MACE-MPA-0 (machine-learned potential) predicts that Pb2Hf2Ca (P4/nmm) has a G_H of 14.75 GPa, a Young's modulus (Voigt–Reuss–Hill average) of 40.90 GPa, an elastic tensor component C11 of 61.99 GPa, an elastic tensor component C12 of 59.31 GPa, an elastic tensor component C13 of 49.43 GPa and an elastic tensor component C33 of 108.9 GPa.
MACE-MPA-0 (machine-learned potential) gives Co6NbTi (P4/mmm) a G_H of 97.73 GPa, a Young's modulus (Voigt–Reuss–Hill average) of 253.2 GPa, an elastic tensor component C11 of 293.9 GPa, an elastic tensor component C12 of 163.4 GPa, an elastic tensor component C13 of 166.9 GPa and an elastic tensor component C33 of 273.8 GPa.
MACE-MPA-0 (machine-learned potential) gives Ta3SbO10 (Pm) a G_H of 27.20 GPa, a Young's modulus (Voigt–Reuss–Hill average) of 64.15 GPa, a Poisson's ratio (Hill) of 0.179, a longitudinal sound speed in the polycrystalline material of 3.485 km s⁻¹, a speed of sound (shear waves, polycrystal) of 2.179 km s⁻¹ and a Θ_D (elastic) of 277.5 K.
In experiments on GaAs (F-43m), the shear modulus is 46.6 GPa, the Young's modulus is 120 GPa (zincblende), the C11 is 120 GPa (zincblende), the C12 is 53.2 GPa and the C44 is 59.4 GPa (zincblende, single crystal, pure). MS2 predicts that zinc-blende GaAs (F-43m) has a G_H of 44.59 GPa, a Young's modulus (Voigt–Reuss–Hill average) of 111.5 GPa, an elastic tensor component C11 of 115.7 GPa, an elastic tensor component C12 of 53.54 GPa and an elastic tensor component C44 of 56.82 GPa.
GGA-PBE predicts that InGaSb2 (P3m1) (remark: doubtful) has a G_H of 22.40 GPa, a Young's modulus (Voigt–Reuss–Hill average) of 56.47 GPa, an elastic tensor component C11 of 70.64 GPa, an elastic tensor component C12 of 25.99 GPa, an elastic tensor component C13 of 18.57 GPa and an elastic tensor component C33 of 86.48 GPa.
PET-OMAD-S (machine-learned potential) gives Pt3SnS4 (Pmmm) a G_H of 23.69 GPa and a Young's modulus (Voigt–Reuss–Hill average) of 65.27 GPa.
PET-MAD-S 1.6 (machine-learned potential) predicts that Mo2NbSi6 (C2/m) has a G_H of 156.7 GPa and a Young's modulus (Voigt–Reuss–Hill average) of 361.0 GPa.
As measured, ZrNiSn (F-43m) has a shear modulus of 85 GPa (half-Heusler, isotropic polycrystal, printed as c44, RUS) and a Young's modulus of 241.1 GPa (half-Heusler, polycrystal, hot-pressed, nanoindentation). GGA-PBE predicts that half-Heusler zirconium nickel stannide has a G_H of 73.69 GPa, a Young's modulus (Voigt–Reuss–Hill average) of 185.0 GPa, an elastic tensor component C11 of 237.9 GPa, an elastic tensor component C12 of 70.11 GPa and an elastic tensor component C44 of 67.57 GPa.
PET-MAD-S 1.6 (machine-learned potential) predicts that Bi2Ba (P6/mmm) has a G_H of 9.37 GPa, a Young's modulus (Voigt–Reuss–Hill average) of 25.28 GPa, an elastic tensor component C11 of 58.10 GPa, an elastic tensor component C12 of 44.19 GPa, an elastic tensor component C13 of 9.60 GPa and an elastic tensor component C33 of 33.89 GPa.
MACE-MPA-0 (machine-learned potential) gives MoVC2 (P4/mmm) a G_H of 165.0 GPa, a Young's modulus (Voigt–Reuss–Hill average) of 427.8 GPa, an elastic tensor component C11 of 566.7 GPa, an elastic tensor component C12 of 295.0 GPa, an elastic tensor component C13 of 188.0 GPa and an elastic tensor component C33 of 670.6 GPa.
PET-MAD-S 1.6 (machine-learned potential) predicts that Zn2Ag3 (R-3m) has a G_H of 24.64 GPa, a Young's modulus (Voigt–Reuss–Hill average) of 67.53 GPa, an elastic tensor component C11 of 123.2 GPa, an elastic tensor component C12 of 74.89 GPa, an elastic tensor component C13 of 58.51 GPa and an elastic tensor component C33 of 152.6 GPa.
SevenNet-0 (machine-learned potential) predicts that ordered PtNiSi0.5Ge1.5 (Pm) has a G_H of 21.62 GPa, a Young's modulus (Voigt–Reuss–Hill average) of 61.43 GPa, a Poisson's ratio (Hill) of 0.421, a longitudinal sound speed in the polycrystalline material of 3.877 km s⁻¹, a speed of sound (shear waves, polycrystal) of 1.435 km s⁻¹ and a Θ_D (elastic) of 197.1 K.
DFT-LDA gives BiSbTe3 (R3m) a G_H of 27.81 GPa, a Young's modulus (Voigt–Reuss–Hill average) of 69.59 GPa, an elastic tensor component C11 of 88.72 GPa, an elastic tensor component C12 of 22.49 GPa, an elastic tensor component C13 of 34.53 GPa and an elastic tensor component C33 of 61.19 GPa.
In experiments on Mg (P63/mmc), the shear modulus is 16.7 GPa (polycrystal, 99.9+% purity) and the Poisson's ratio is 0.29 (polycrystal, 295 K). In experiments on Mg (hcp, P63/mmc), the Young's modulus is 45 GPa (298 K). PET-MAD-S 1.6 (machine-learned potential) predicts that face-centered cubic elemental magnesium has a G_H of 15.81 GPa, a Young's modulus (Voigt–Reuss–Hill average) of 41.67 GPa, an elastic tensor component C11 of 46.75 GPa, an elastic tensor component C12 of 33.70 GPa, an elastic tensor component C44 of 28.18 GPa and a Poisson's ratio (Hill) of 0.318.
PET-OMAD-S (machine-learned potential) predicts that HfTi7N8 (P2/m) has a G_H of 159.7 GPa and a Young's modulus (Voigt–Reuss–Hill average) of 398.6 GPa.
GFN1-xTB (tight binding) predicts that ordered Ga0.8Al0.2As (I-4) has a G_H of 27.97 GPa, a Young's modulus (Voigt–Reuss–Hill average) of 71.53 GPa, a Poisson's ratio (Hill) of 0.279, an estimated Vickers hardness (empirical correlation) of 4.224 GPa, a longitudinal sound speed in the polycrystalline material of 4.357 km s⁻¹ and a speed of sound (shear waves, polycrystal) of 2.414 km s⁻¹.
MACE-MPA-0 (machine-learned potential) predicts that ordered MgGa0.5In1.5O4 (R-3m) has a G_H of 58.20 GPa, a Young's modulus (Voigt–Reuss–Hill average) of 152.1 GPa, an elastic tensor component C11 of 217.3 GPa, an elastic tensor component C12 of 93.68 GPa, an elastic tensor component C13 of 80.68 GPa and an elastic tensor component C33 of 237.7 GPa.
SCAN predicts that PbAl2ZrO6 (P4/mmm) has a G_H of 142.1 GPa, a Young's modulus (Voigt–Reuss–Hill average) of 351.3 GPa, an elastic tensor component C11 of 394.8 GPa, an elastic tensor component C12 of 157.1 GPa and an elastic tensor component C13 of 129.8 GPa.
MACE-MPA-0 (machine-learned potential) gives NbTaAl6 (Cmmm) a G_H of 117.2 GPa, a Young's modulus (Voigt–Reuss–Hill average) of 282.9 GPa, a Poisson's ratio (Hill) of 0.208, a longitudinal sound speed in the polycrystalline material of 7.336 km s⁻¹, a speed of sound (shear waves, polycrystal) of 4.457 km s⁻¹ and a Θ_D (elastic) of 590.1 K.
SevenNet-0 (machine-learned potential) predicts that ordered Zn3P0.5As1.5 (R-3m) has a G_H of 15.21 GPa, a Young's modulus (Voigt–Reuss–Hill average) of 42.21 GPa, an elastic tensor component C11 of 84.80 GPa, an elastic tensor component C12 of 53.50 GPa, an elastic tensor component C13 of 47.17 GPa and an elastic tensor component C33 of 96.60 GPa.
MACE-MPA-0+D3(BJ) (machine-learned potential) predicts that ordered SnS1.8Se0.2 (P3m1) has a G_H of 24.50 GPa, a Young's modulus (Voigt–Reuss–Hill average) of 61.18 GPa, an elastic tensor component C11 of 134.1 GPa, an elastic tensor component C12 of 45.45 GPa, an elastic tensor component C13 of 11.43 GPa and an elastic tensor component C33 of 38.96 GPa.
SevenNet-l3i5 (machine-learned potential) predicts that AgIr4Zr (F-43m) has a G_H of 49.49 GPa, a Young's modulus (Voigt–Reuss–Hill average) of 138.7 GPa, an elastic tensor component C11 of 264.7 GPa, an elastic tensor component C12 of 217.5 GPa and an elastic tensor component C44 of 80.82 GPa.
PET-OMat-S (machine-learned potential) gives Si5C4Ge (Cm) a G_H of 116.0 GPa and a Young's modulus (Voigt–Reuss–Hill average) of 279.2 GPa.
MACE-MPA-0 (machine-learned potential) predicts that Sc2AlN3 (P-3m1) has a G_H of 142.6 GPa, a Young's modulus (Voigt–Reuss–Hill average) of 350.1 GPa, an elastic tensor component C11 of 421.9 GPa, an elastic tensor component C12 of 131.4 GPa, an elastic tensor component C13 of 86.74 GPa and an elastic tensor component C33 of 471.2 GPa.
MACE-MPA-0 (machine-learned potential) predicts that Al2GaLuO6 (R3) has a G_H of 90.91 GPa, a Young's modulus (Voigt–Reuss–Hill average) of 235.3 GPa, an elastic tensor component C11 of 344.8 GPa, an elastic tensor component C12 of 156.9 GPa, an elastic tensor component C13 of 105.2 GPa and an elastic tensor component C33 of 302.0 GPa.
GGA-PBEsol predicts that HgCdMgSe3 (P3m1) has a G_H of 14.62 GPa, a Young's modulus (Voigt–Reuss–Hill average) of 39.95 GPa, an elastic tensor component C11 of 75.75 GPa, an elastic tensor component C12 of 41.21 GPa and an elastic tensor component C13 of 35.06 GPa.
Experiment gives HgI2 (P42/nmc) a shear modulus of 5.85 GPa (tetragonal, 293 K, Hill average from single-crystal constants, ultrasonic pulse). rev-vdW-DF2 gives α-HgI2 (P42/nmc) a G_H of 5.47 GPa, a Young's modulus (Voigt–Reuss–Hill average) of 14.52 GPa, an elastic tensor component C11 of 29.73 GPa, an elastic tensor component C12 of 5.04 GPa and an elastic tensor component C13 of 10.94 GPa.
GFN1-xTB (tight binding) gives ordered Sn0.0625Ge0.0625Si0.875 (P-42m) a G_H of 42.36 GPa, a Young's modulus (Voigt–Reuss–Hill average) of 108.5 GPa, an elastic tensor component C11 of 124.3 GPa, an elastic tensor component C12 of 61.38 GPa, an elastic tensor component C13 of 62.15 GPa and an elastic tensor component C33 of 124.5 GPa.
PET-OMat-S (machine-learned potential) predicts that Al2Sr (Fd-3m) (at the lattice parameters of BaAl2) has a G_H of 31.94 GPa, a Young's modulus (Voigt–Reuss–Hill average) of 71.06 GPa, an elastic tensor component C11 of 67.90 GPa, an elastic tensor component C12 of 11.89 GPa, an elastic tensor component C44 of 34.87 GPa and a Poisson's ratio (Hill) of 0.112.
MACE-MPA-0 (machine-learned potential) predicts that ordered ZnGa0.5Al1.5O4 (R-3m) has a G_H of 90.42 GPa, a Young's modulus (Voigt–Reuss–Hill average) of 233.1 GPa, an elastic tensor component C11 of 325.5 GPa, an elastic tensor component C12 of 121.3 GPa, an elastic tensor component C13 of 102.7 GPa and an elastic tensor component C33 of 353.4 GPa.
SevenNet-0 (machine-learned potential) predicts that PtCo4Fe5 (P4/mmm) (remark: doubtful: it relaxed to a cell whose proportions differ from the given one's by over 8%) has a G_H of 46.79 GPa, a Young's modulus (Voigt–Reuss–Hill average) of 121.0 GPa, an elastic tensor component C11 of 130.8 GPa, an elastic tensor component C12 of 54.11 GPa, an elastic tensor component C13 of 98.67 GPa and an elastic tensor component C33 of 162.1 GPa.
MACE-MPA-0 (machine-learned potential) predicts that WMo (Cmme) has a G_H of 135.8 GPa, a Young's modulus (Voigt–Reuss–Hill average) of 359.8 GPa, a Poisson's ratio (Hill) of 0.324, a longitudinal sound speed in the polycrystalline material of 5.971 km s⁻¹, a speed of sound (shear waves, polycrystal) of 3.045 km s⁻¹ and a Θ_D (elastic) of 404.3 K.